[PBEsol ΔSCF on r2SCAN+rVV10 geometries] clean C54-TiSi2(001), surface Ti atom (bonded to 8 Si, and to I of the adsorbate; level with the adsorbate-free surface's top heavy atom; one of 2 alike) beside intact adsorbed SiH2I2, adsorbed at an areal density of 0.64/nm² (remark: its lab check passed, but had no case like this; the thin slab distorts; the surface is metastable, as it has a lower form; at best metastable, as a reacted form is lower): Ti 2p3/2 chemical shift referenced to the substrate's own Ti 2p3/2 line = 0.46 eV
[DFT-LDA] polar orthorhombic (Pca21) ZrO2 with Ge on 6.25% of the cation sites, (111) film, 0% biaxial strain, Zr30Ge2O64 SQS cell, homogeneous polarization switching via Pbcm with O crossing the cation planes (remark: not checked against measurements): energy barrier to polarisation reversal, ΔE_b = 142.4 meV per formula unit, energy of the switched state relative to the initial state, with the dopant sites unchanged = 0.4 meV per formula unit, ½ΔP on switching, c-axis component = 75.2 μC/cm2
[rev-vdW-DF2] an adlayer of NH on Mo/Si-terminated tetragonal MoSi2(110), 1.25 nm² cell (remark: not checked against measurements): mean formation energy per adsorbate at 0.8 per nm², against NH3(g) and H2(g) = -0.90 eV, mean formation energy per adsorbate at 2.4 per nm², against NH3(g) and H2(g) = -0.78 eV, mean formation energy per adsorbate at 5.6 per nm², against NH3(g) and H2(g) = -0.46 eV, mean formation energy per adsorbate at 8.0 per nm², against NH3(g) and H2(g) = -0.31 eV
[scalar-relativistic MP2] an isolated pair of neutral Ga and Os atoms, lowest electronic state found, spin-unrestricted (remark: less sure, as one determinant describes the pair poorly; unlike r2SCAN's): twice the total spin projection (2S_z) at 1.4 Å = 1
[r²SCAN] InGaZnO4 (amorphous), Zn atom (bonded to 4 O; 2.49 Å from the defect) at an O vacancy (charge +2; the missing O was bonded to 2 Ga and 1 Zn; nearest metals Ga at 1.6 Å, Zn at 1.9 Å, Zn at 2.5 Å, Ga at 2.8 Å and Zn at 3.1 Å) (remark: not checked against measurements; a learned potential made the glass; includes a lasting rearrangement of the glass; without the cell's charged background, about 0.2 eV higher per unit of positive charge; with the core hole its sign may differ): ΔE_B(Zn 1s, initial state) with respect to the pristine-film Zn average = 0.03 eV, ΔE_B(Zn 1s, initial state) with respect to the same site in the defect-free cell = 0.54 eV
[r2SCAN+rVV10] otherwise H-covered 4H-SiC(000-1) with bilayer steps, reaction NH3(g) → NH2* + H* (dissociative adsorption) at two neighbouring atoms of a step's edge (bare Si and bare Si), 2.62 nm² cell: transition-state interatomic distance of the N–Si bond made in the reaction = 1.87 angstrom, transition-state interatomic distance of the H–Si bond made in the reaction = 2.07 angstrom, R(N-H) in the transition-state geometry, bond broken = 1.19 angstrom, lower limit of the transition-state imaginary frequency = 488 1/cm
[transition-state theory on r2SCAN+rVV10] W (110), bare, tetrakis(dimethylamido)hafnium adsorbed on a full inhibitor layer of 1,2,4-triazole (bound by triazole → C2H3N3*; 2.7 per nm²), less one molecule per cell,, lateral cell area: 1.48 nm² (remark: not checked against measurements; with estimated vibrations): Arrhenius activation energy E_a,des for desorption of the intact molecule, T = 250 °C = 2.13 eV, base-10 logarithm of the Arrhenius A factor for non-dissociative desorption in s⁻¹ at 250 °C = 23.7, log10 of the first-order rate constant for molecular desorption in s⁻¹ at 150 °C = -1.7, log10 of the first-order rate constant for molecular desorption in s⁻¹ at 250 °C = 3.2, log10 of the first-order rate constant for molecular desorption in s⁻¹ at 350 °C = 6.4
[rev-vdW-DF2 on r2SCAN+rVV10 geometries] hydrogenated amorphous silicon nitride (SiN:H) with 20% H (modelled as Si44N62H26), one HF molecule, at one cell's bottleneck, in a ring of 8 Si and 8 N atoms, centred 1.42 Å from the nearest atom of the undisturbed glass, closest contact H to N 1.31 Å (remark: not checked against measurements; the glass is a bond-switching model; for the intact gas, which may also react with the glass; one of the path's saddles is unconfirmed, so the barrier may be too low): activation energy of permeability (peak of the lowest-barrier path across the glass, gas-phase reference) = 0.33 eV, diffusion barrier (highest point on the lowest-barrier path through the glass, relative to the lowest-energy site) = 1.04 eV
[ωB97M-V//r2SCAN+rVV10] bare (10-10) face of hexagonal wurtzite ZnO, reaction Zn(HCOO)2* + 2 H* (on O) → Zn vacancy holding 2 H + Zn(HCOO)2(g) at a top Zn atom (originally bonded to 3 O), lateral cell area of 1.34 nm² (remark: not checked against measurements; a state may be metastable): energy to desorb the etch product = 3.77 eV
[GGA-PBEsol] YCu (Pm-3m, No. 221): unit-cell edge length a = 3.425 angstrom; vs measured: a = 3.477 Å (300 K)
[HSE] an O vacancy with added N near the interface of amorphous Al2O3 on bixbyite In2O3(001), 1.2 Å into the amorphous Al2O3 from interface 1 (remark: one site in one model): net spin magnetic moment in charge state -1 = 0.00 μ_B, length of the shortest bond formed by the N atom, with Al, charge state -1 = 1.844 angstrom, net atomic charge on the N atom from IAO population analysis, charge state -1 = -1.06 e
[ωB97M-V//ωB97X-D3(BJ)] gas-phase dissociation ScCl2(OMe)⁻ → ScCl(OMe)⁻ + Cl (remark: not checked against measurements): fragmentation energy at 0 K = 5.46 eV
[r2SCAN+rVV10//rev-vdW-DF2] Ti(cyclo[CCHCHCHCH])Cl3 adsorbed on Al-terminated Al3Ti(110) (remark: the same calculation in rev-vdW-DF2 missed its lab check): formation energy (reference phases: Ti(s), CH4(g), HCl(g), H2(g)) = 0.33 eV
[HSE] rutile tin dioxide (P42/mnm, No. 136), boron in an interstitial position (B_{i}), in the most stable geometry along its diffusion pathway (remark: not checked against measurements): lowest principal value of the force dipole tensor at defect charge q = +3, Fermi level at the top of the valence band (positive when it dilates the crystal) = 3.6 eV, intermediate principal component of the defect elastic dipole in charge state +3, Fermi energy at the valence-band maximum, positive for a defect that expands the host = 3.6 eV, largest principal value of the elastic dipole tensor in charge state +3 with the Fermi level at the VBM (positive for lattice expansion) = 9.9 eV
[LDA on r2SCAN geometries] GaN (gallium nitride) (P63mc, No. 186), 1/3[-12-10](10-10) slip, narrowly spaced planes, interplanar spacing 0.92 Å (remark: not checked against measurements): unstable SFE with out-of-plane relaxation only = 3180 mJ/m²
[transition-state theory on rev-vdW-DF2//r2SCAN+rVV10 (no better than guessing on published processes)] uncovered Co(0001) compared with a SiOCH surrogate, methylated amorphous SiO2 carrying 2.8 Si-bound CH3 and 1.4 OH per nm², initial uptake of bis(ethylcyclopentadienyl)ruthenium after the inhibitor bis(dimethylamino)dimethylsilane (100 Pa; a layer with a one-molecule gap in each cell wherever it stays, which leaves Co(0001) and SiOCH with none), precursor supplied at 10 Pa (remark: this method missed its lab check on sticking probabilities; first steps on ideal surfaces, not a film's selectivity; one patch of a glass that a learned potential made; the limits are for a further step that takes 1 s or no time; the slab may have a lower form; this approach missed its lab check on selectivity; uptake on Co(0001) may be too high; uptake on SiOCH may be too high): lower bound on the uptake rate on Co(0001) relative to that on SiOCH at 150 °C, as log10 = 18.7, maximum log10 ratio of uptake rates, Co(0001) over SiOCH, at 150 °C (upper bound) = 21.6
[GGA-PBEsol] w-Al0.75Sc0.25N:Y with Y at 4.17% of cation sites, stress-free, Al34Sc12Y2N48 SQS supercell, one configuration, monodomain (remark: not checked against measurements): e33 piezoelectric coefficient = 2.38 C/m², e31 piezoelectric coefficient = -0.75 C/m², e15 piezoelectric coefficient = -0.30 C/m², effective piezoelectric stress coefficient e31,f of a clamped film = -2.15 C/m²
[r2SCAN ΔSCF on r2SCAN+rVV10 geometries] bare (0001)-oriented cobalt surface, surface Co atom (bonded to H and 9 Co; level with the adsorbate-free surface's top heavy atom; one of 2 alike) beside reacted RuCp2 (split into C10H9Ru (on Co) and H (on Co)), adsorbed at an areal density of 1.19/nm² (remark: its lab check passed, but had no case like this; its calibration, in a metal, may not carry over; other products may be lower; about the mean of a spin-split line): Fermi-referenced Co 2p3/2 XPS binding energy calibrated to a single measured peak = 778.36 eV
[r2SCAN on HSE06 geometries] diamond cubic Si (Fd-3m), vacancy of Si next to interstitial H, charge -1, spin 1, about C3v symmetry, nucleus: Si with 4 Si at 2.36 to 2.37 Å, 2.37 Å from the atom with the most spin, mean of 6 alike (remark: the ground state is unsure; the isotropic part lacks core polarization): isotropic hyperfine constant a(²⁹Si) = -11.5 MHz, axial spin-dipolar term b of the ²⁹Si A-tensor (A∥ = a_iso + 2b) = -2.17 MHz
[r2SCAN-D4//ωB97X-D3(BJ)] an intermediate of the gas-phase ligand exchange MoCl4 + AlH3 → MoHCl3 + AlH2Cl, triplet, with both the old and the new bonds (remark: not checked against measurements): relative enthalpy at 298 K (vs. separated reactants) = -115.6 kJ mol⁻¹
[r2SCAN+rVV10] a free-standing (-101) film of 8 cation layers cut from monoclinic (P21/c) Hf0.5Zr0.5O2, Hf and Zr in alternate planes, with 3 HCl taken up on each face per 35 Å² cell (remark: not checked against measurements): mid-film cation–anion polar displacement (in-plane magnitude) = 0.020 angstrom, magnitude of the out-of-plane cation–anion polar displacement at the film center = 0.000 angstrom
[r2SCAN+rVV10] shorted thin-film capacitor of wurtzite-structured Al0.67Sc0.33N(0001) with Nb-terminated NbN(111) as top and bottom electrodes, idealized single-domain stack with sharp interfaces, film of 8 cation planes with minority cations ordered in zigzag chains, its in-plane lattice imposed on NbN (NaCl prototype) (remark: the same calculation in HSE06 missed its lab check; the electrode is strained by up to 5.0%): Φ_n (P pointing away from the interface) = 0.97 eV, electron barrier height for polarization directed toward the interface = 0.36 eV, hole barrier Φ_h at the interface with negative bound polarization charge = 2.14 eV, hole SBH at the interface on the head side of the polarization vector = 2.76 eV
[transition-state theory on r2SCAN+rVV10] amorphous HfO2, one Ar atom, at one cell's bottleneck, in a ring of 5 Hf and 5 O atoms, centred 1.59 Å from the nearest atom of the undisturbed glass, closest contact Ar to O 2.48 Å (remark: not checked against measurements; a learned potential made the glass; bonds of the glass change; a lower path may be missing; uncertain by an order of magnitude or more; a real film may be far more permeable): log10 P at 25 °C for that cell (dilute-gas permeability P in mol/(m·s·Pa)) = -104.9, log10 P at 200 °C for that cell (dilute-gas permeability P in mol/(m·s·Pa)) = -71.3, log10 P at 400 °C for that cell (dilute-gas permeability P in mol/(m·s·Pa)) = -54.3
[HSE06 on r2SCAN+rVV10 geometries] polar orthorhombic (Pca21) ZrO2 with Y on 6.25% of the cation sites and compensating vacancies on 1.56% of the O sites, (001) film at -2% biaxial strain, one quasi-random Zr30Y2O63 cell, uniform polarization reversal with the polar and spacer layers swapping roles (remark: not checked against measurements): energy barrier to polarisation reversal, ΔE_b = 34.5 meV per formula unit